DFT results

Compound & Space group & Functional & Remark & Volume [Å³ per atom] & measured \\
\hline
PtSe$_2$ & Pnma, No. 62 & GGA-PBEsol & - & 20 & PtSe2 (P-3m1): volume 20.18 Å³/atom (diffraction) \\
Ti4Ta4W3 & C2/m & PET-OMat-S (machine-learned potential) & - & 17 & - \\
Sr$_2$CdTeO$_6$ & C2/m, No. 12 & r²SCAN+D4 & - & 14 & - \\
Au$_4$Cu$_4$Sn & I4/m, No. 87 & PET-OMAD-S (machine-learned potential) & doubtful: it relaxed to a cell whose proportions differ from the given one's by over 8% & 15 & - \\
Mn3Fe4Co & Pmm2 & MACE-MPA-0 (machine-learned potential) & - & 11 & - \\
Ta$_5$WRu$_6$ & Immm, No. 71 & HSE06 hybrid DFT & - & 15 & - \\
Fr4SbAs5 & Cm & PET-MAD-S 1.6 (machine-learned potential) & - & 46 & - \\
Zr4SO3H4Br4 & R3m & HSE06+D3 & - & 16 & - \\
Ti$_2$Ta$_2$CoRu$_3$Al$_8$ & Fmm2, No. 42 & PET-OMat-S (machine-learned potential) & - & 16 & - \\
Ru$_3$Pt$_5$Al$_8$ & Pm$\bar{3}$m, No. 221 & r2SCAN meta-GGA & - & 14 & - \\
Zr$_4$InBi & Cmmm, No. 65 & GGA-PBEsol & - & 22 & - \\
orthorhombic perovskite SrNbO$_3$ & - & r²SCAN+rVV10 & - & 13 & volume 13.07 Å³/atom (diffraction) \\
Pb$_8$Se$_5$S & C2/m, No. 12 & HSE06 hybrid DFT & - & 29 & - \\
CsCrVCl6 & P312 & HSE06 hybrid DFT & - & 30 & - \\
BaSr$_3$La$_2$O$_6$ & C2, No. 5 & MACE-MPA-0 (machine-learned potential) & - & 19 & - \\
NbMoPd$_4$ & Pmmm, No. 47 & r2SCAN meta-GGA & - & 15 & - \\
In4Nb2VPO16 & Imm2 & GGA-PBEsol & - & 14 & - \\
Pt & Fm-3m & WC & - & 15 & volume 15.09 Å³/atom (diffraction) \\
YAg$_2$In & Fm$\bar{3}$m, No. 225 & GGA-PBEsol & - & 20 & volume 20.66 Å³/atom (diffraction) \\
BaPtTe & P6$_3$/mmc, No. 194 & SevenNet-l3i5 (machine-learned potential) & - & 30 & - \\
V3WO8 & Immm & r2SCAN meta-GGA & - & 10 & - \\
TaTiRu$_6$ & Pmm2, No. 25 & r2SCAN meta-GGA & - & 14 & - \\
Ag$_4$In$_4$Se$_5$S$_3$ & P1, No. 1 & HSE06 hybrid DFT & - & 27 & - \\
PbGe$_3$STe$_2$Se & Cm, No. 8 & WC & - & 25 & - \\